Computed values

With DD-r2SCANH with spin-orbit coupling, we obtain for triclinic CsCuS6 (cesium copper sulfide) (space group #2) (on the r2SCAN+rVV10 structure) a computed band gap Eg of 2.3 eV. Experimentally, it has a band gap of 2.2 eV.
Calculations on antifluorite Mg2Pb (on the r2SCAN structure) with G₀W₀@r2SCAN yield a computed direct gap Eg^dir of 0.72 eV.
Calculations on penroseite (NiSe2) with revPBE+D3 (remark: D3 may have made this false) yield a cell volume per atom of 16 Å³/atom. Experiment gives NiSe2 (Pa-3) a volume of 17.65 Å³/atom (diffraction).
With PBEsol, we obtain for cubic UN (uranium nitride) (space group #225) a cell volume per atom of 14 Å³/atom. Experimentally, UN (Fm-3m) has a volume of 14.62 Å³/atom (diffraction).
With HSEsol, we obtain for monoclinic Pb7O4(BO3)Br3 (space group #15) a computed band gap Eg of 2.7 eV.
Calculations on hexagonal Be (space group #194) with RPBE yield a bulk modulus B of 119 GPa. In experiments on Be (P63/mmc), the bulk modulus is 112 GPa (polycrystal, 298 K).
With HSEsol, we obtain for alpha-Mg3Bi2 a computed direct gap Eg^dir of 0.37 eV.
Calculations on NaVSi2O6 (space group C2/c) with AM05 yield a net spin moment of 0.2 Bohr magnetons per atom.
Calculations on zircon-type LuPO4 with PBE+D3 yield an a-axis length of 6.820 Å and a unit-cell edge length c of 5.982 Å. Experimentally, LuPO4 (I41/amd) has a = 6.792, c = 5.955 Å (zircon).
Calculations on 2D layered perovskite Cs3Sb2I9 (on the r2SCAN+rVV10 structure) with G0W0 and the Wannier-Mott model, for the lowest exciton, which may be dark or indirect (remark: with the binding by the Wannier–Mott model) yield a computed optical bandgap of 2.28 eV. Measurements on it find a band gap of 2.05 eV (layered perovskite).
Calculations on YVO4 (space group I41/amd) with PBE0 yield a computed band gap Eg of 5.4 eV. When it is measured, the optical gap is 4.0 eV (approximate absorption edge).
With revTPSS, we obtain for CsTi3Bi5 (space group P6/mmm) an elastic stiffness c33 of 18.1 GPa, an elastic stiffness c44 of 11.1 GPa and an elastic stiffness c66 of 27.3 GPa.